## SnZn₂AuSr (I4mm, no. 107)
HSE06 results
bulk modulus: 60 GPa

## D03 GaFe₃ (Fm-3m, no. 225), Zr_Fe center (next to 8 Fe), 1 in 24
PBEsol results
density of states within about 0.4 eV of the Fermi level: 1.031 states/eV per atom
spin polarisation near the Fermi level: -21.53 %
net spin moment of the cell: 41.52 μB
largest spin moment on one atom: 2.457 μB

## GaIn₂P₂Sb (I-4m2, no. 119), (100) facet, 10.5 Å film
HISS results
calculated band gap: 1.14 eV

## TiVGe (I4/mmm), neutral Ge vacancy, 30-atom cell
HSE06 results
density of states within about 0.4 eV of the Fermi level: 0.470 states/eV per atom

## Al₃Ga₄InAs₈ (Pm, no. 6)
PBEsol results
calculated widest gap near the Fermi level: 0.599 eV
calculated gap between filled and empty levels: 0.599 eV

## AuLa₂P₂O (C2/m, no. 12), (110) facet, 11.9 Å film
HSE06 results
electron affinity: 2.21 eV

## MoTiZr₂Se₈ (C2/m, no. 12)
r2SCAN+rVV10 results
volume: 23.1 Å³ per atom

## K₄Ru₂OCl₁₀ (potassium μ-oxo-bis(pentachlororuthenate(IV))) (I4/mmm, no. 139), Ca_K center (12-fold site), 12.5% Ca
PBEsol results
remark: doubtful: the result may have an error that comes from the set-up or the analysis
mean distance from the doped site to its 12 nearest neighbours: 3.333 Å

## Al₂TeSe₄ (I4/m, no. 87)
PBEsol+D3(BJ) results
remark: doubtful
mean electron effective mass: 0.23 electron masses

## Rh3NiGa2 (P-3m1), (11-20) surface, 8.4 Å film
PBEsol results
surface energy: 1.97 J/m²

## Pt₂FeV (Pmmn, no. 59), (100) facet, 4.3 Å film
SevenNet-l3i5 (machine-learned potential) results
surface energy: 1.58 J/m²

## CuNi₄Ti (F-43m, no. 216), Hf_Ti center, 1 in 4
HISS results
density of states within about 0.4 eV of the Fermi level: 0.392 states/eV per atom

## Pd₅MgTe (P4/mmm, no. 123), neutral Pd_Te center, 28-atom cell
mBEEF results
density of states within about 0.4 eV of the Fermi level: 0.627 states/eV per atom

## CdBa₂Te₃ (Pnma, no. 62), neutral V_Cd center, 48-atom cell
PBEsol results
remark: doubtful: the moment doesn't fit the electron count, so bands are partly filled on this k-mesh
net spin moment of the cell: 0.971 μB
largest spin moment on one atom: 0.277 μB

## A15 InNb₃, Re_Nb center, 1 in 24
PET-OMAD-S (machine-learned potential) results
substitution energy: 0.18 eV

## SnInSb (P3m1, no. 156), (11-20) facet, 6.4 Å film
PBEsol results
work function: 3.97 eV

## In2AlP3 (C2221), neutral P vacancy (next to 2 Al and 2 In), 24-atom cell
r2SCAN+D4 results
calculated widest gap near the Fermi level: 0.649 eV
calculated gap between filled and empty levels: 0.000 eV

## Ni₈CoFe (P4/m, no. 83)
PBEsol results
volume: 10.5 Å³ per atom

## In₂PAs (Pmn2₁, no. 31), (010) facet, 17.0 Å film
r2SCAN results
surface energy: 0.58 J/m²

## Sn₂Fe₃Ge (P6/mmm, no. 191), In_Ge center, 1 in 6
PBEsol results
remark: not the ground state; doubtful
net spin moment of the cell: 26.57 μB

## Ca₆Sr₂SiGe₃ (Pm, no. 6)
LDA results
remark: doubtful: it includes the strain energy of another functional's geometry
energy of mixing from SrCa3Ge2 and SrCa3Si2 in the Pmc21 structure: 0.115 meV/atom

## GaNiV (P6₃/mmc, no. 194), neutral v_Ga center, 36-atom cell, from the pure elements
MACE-MPA-0 (machine-learned potential) results
formation energy: 1.72 eV

## Hf2ZrC2 (R-3m)
optB86b-vdW results
density of states within about 0.4 eV of the Fermi level: 0.501 states/eV per atom

## BiSb₃Te₆ (P2₁/m, no. 11)
PET-MAD-S 1.6 (machine-learned potential) results
shear modulus (Hill average): 9.10 GPa
Young's modulus (Hill average): 23.53 GPa
Poisson's ratio (Hill average): 0.292
longitudinal speed of sound in a polycrystal: 2.248 km/s
transverse speed of sound in a polycrystal: 1.217 km/s
elastic Debye temperature: 122.2 K
measured: BiSb3Te6 (alloy, R-3m): shear modulus = 20 GPa (ultrasonic pulse-echo); Bi0.5Sb1.5Te3 (alloy, R-3m): Young's modulus = 44 GPa (polycrystal, zone melted, normal to growth direction, PEM), Poisson's ratio = 0.36 (polycrystal, zone melted, normal to growth direction)